{"compound": "Sn3Ge8Si", "space_group": "P3m1", "method": "LDA", "remark": "without LO-TO splitting", "highest phonon wavenumber at q = 0 (without LO–TO splitting) [cm⁻¹]": 373}
{"compound": "CuPt-ordered In0.5Al0.5P", "system": "under uniaxial strain of +1% in the [0001] direction", "method": "HSE06", "theoretical bandgap energy [eV]": 2.01, "experiment": "In0.5Al0.5P (zincblende random alloy, F-43m): smallest direct gap = 2.6 eV (film, low-temperature optical absorption)"}
{"compound": "AlGa2BSb4", "space_group": "P3m1, no. 156", "system": "ε_biax = +1% in the (0001) plane", "method": "HSE06", "cell volume per atom [Å^3/atom]": 26.6}
{"compound": "L12 Pt3Co", "method": "PBEsol", "cell volume per atom [Å^3/atom]": 14.1, "experiment": "volume = 14.06 Å³/atom (diffraction)"}